Computed values

LDA (VWN) gives As3 Sc2 Ti1 (space group I4/mmm) a density of states within about 0.2 eV of the Fermi level of 0.448 states/eV per atom. PET-OMAD-S (machine-learned potential) predicts that a (100) slab of Ag1 Cd2 Ga1 S4 (space group I-42m) (5.7 Å film) has a surface energy of 0.65 J/m2. DFT-LDA predicts that a (001) slab of ordered Ge0.6Si0.4 (space group I4_1/amd) (20.9 Å film, hydrogen-capped) has an ionization energy of 4.63 eV. r2SCAN+SOC gives a neutral H(i) center in Ag2 Ge2 La1 Sr1 (space group P-3m1) (24-atom cell, from the pure elements) (remark: doubtful: it includes the strain energy of another functional's geometry) a formation energy of -0.31 eV. hybrid DFT (HSE06) predicts that a neutral Al vacancy in Mg5PdAl (space group P4/mmm) (56-atom cell) has a density of states within about 0.4 eV of the Fermi level of 0.302 states/eV per atom. DFT (PBEsol) gives a Na(Li) center in Li2 Se4 Sn1 Sr1 (space group I-42m) (1 in 8) a substitution energy of 0.40 eV. SOGGA gives a (100) slab of Ac2 Mg1 O4 (space group I4/mmm) (7.9 Å film) (remark: doubtful: it includes the strain energy of another functional's geometry) a surface energy of 1.03 J/m2. r2SCAN+rVV10 gives a neutral Cu vacancy (site 3 of 5) in NiCu7 (space group P2/m) (32-atom cell) a density of states within about 0.4 eV of the Fermi level of 0.452 states/eV per atom. r2SCAN+D3(BJ) predicts that a 2D sheet of In1 S6 Sb3 (space group Cmc2_1) (2 layers) has a mean electron effective mass of 0.33 m_e. hybrid DFT (HSE06) predicts that Al3 Pt4 Si1 Sr2 (space group C222) has a density of states within about 0.4 eV of the Fermi level of 0.411 states/eV per atom. hybrid DFT (HSE06) gives a neutral V(Se) center (site 4 of 5) in a sheet of S5 Se5 Sn4 Ti1 (30-atom cell, from the pure elements) a formation energy of 1.30 eV. hybrid DFT (HSE06) gives Ca1 Nb1 O4 (space group P-1) a calculated band gap of 4.73 eV. DFT (r2SCAN) gives the (100) surface of InGa2P3 (space group C2/m) (11.9 Å film) a surface energy of 0.85 J/m2. DFT (r2SCAN) predicts that a neutral Sb(Bi) center (site 1 of 2) in Bi1 Ge1 Sb1 Te4 (space group P2) (28-atom cell) has a mean outward shift of the defect site's first shell of neighbours of -0.045 Å and a largest shift of a host atom of 0.085 Å. PBEsol+DMFT gives a W(V) center in Au3 V1 (space group Pmmn) (1 in 8) a largest lasting moment of a d shell in the paramagnet of 2.751 μB and a largest instantaneous moment of a d shell of 3.088 μB. DFT (PBEsol) predicts that a (100) slab of Ag2 Ca1 Se4 Si1 (space group I222) (7.0 Å film) has an electron affinity of 4.09 eV. LDA+U gives a Ni(Li) center (site 1 of 2) in Cl6 Ge1 Li2 Pb1 (space group R3) (1 in 6) a net spin moment of the cell of 1 μB and a largest spin moment on one atom of 1.014 μB. DFT (r2SCAN) predicts that a neutral O interstitial in Ti5Si3N (space group P63/mcm) (36-atom cell) has a density of states within about 0.4 eV of the Fermi level of 0.472 states/eV per atom. DFT (PBEsol) predicts that Ag3 Al2 Cu1 Ni2 (space group Pmm2) has a volume of 13.7 Å³/atom. BEEF-vdW predicts that MgCu2O3 (space group Pmmn) has a calculated band gap of 0.00 eV. Experimentally, it has a band gap of 1.0 eV. hybrid DFT (HSE06) gives Al1 Ir1 Mg1 Rh1 (space group F-43m) a density of states within about 0.4 eV of the Fermi level of 0.226 states/eV per atom. DFT (r2SCAN) predicts that kieserite-type H2NiSeO5 has a largest spin moment on one atom of 1.702 μB and a median energy of the optical transitions of 9.837 eV. PET-OMat-S (machine-learned potential) predicts that Cr1 Mo3 W5 (space group Imm2) has a transverse speed of sound in a polycrystal of 2.917 km/s and an elastic Debye temperature of 388.4 K. DFT (r2SCAN) gives a neutral v(V) center (6-fold site) in C2 Si1 V3 (space group P6_3/mmc) (48-atom cell) a mean outward shift of the defect site's first shell of neighbours of 0.013 Å and a largest shift of a host atom of 0.057 Å.